Compound	Symmetry	Case	Method	V/N [Å³ per atom]	measured
HfMoO5	Pm	-	MACE-MPA-0 (machine-learned potential)	14.6	-
MnNaO2	No. 13	-	GGA-PBEsol	10.6	MnNaO2 (C2/m): volume = 10.70 Å³/atom (diffraction)
Ir	No. 194	-	MEAM (force field)	14.2	Ir (Fm-3m): volume = 14.15 Å³/atom (diffraction)
ordered Mg0.25Zn0.75O	No. 6	pressurized to 2 GPa	MACE-MPA-0 (machine-learned potential)	12.2	-